First-principles data

DFT (r2SCAN) run on NbP (P63/mmc) finished: bulk modulus = 190 GPa; vs experimental value: NbP (I41md): bulk modulus 207 GPa (synchrotron XRD in a diamond anvil cell)